{"formula": "α-SnS", "case": "-1% (100) biaxial strain", "xc": "HSE", "computed band gap [eV]": 1.23, "measured": "unstrained SnS (alpha-SnS, orthorhombic Pnma): band gap 1.05 eV"}
{"formula": "B3P2Sb", "sg": "P3m1, trigonal", "case": "-1% (0001) biaxial strain", "xc": "GGA-PBEsol", "volume [Å³ per atom]": 13.3}